DFT results

Ce2PuO6 (P-3m1) by r²SCAN => volume 13.3 Å3/atom
hexagonal SrNaAs (P63/mmc) by r²SCAN => volume 26.8 Å3/atom; vs observed: SrNaAs (P-62m): volume 27.04 Å³/atom (diffraction)
tetragonal BiLaOS2 by HSE06+D3 => volume 21.8 Å3/atom
KBeVO4 (P-3m1) by r²SCAN+rVV10 => volume 13.8 Å3/atom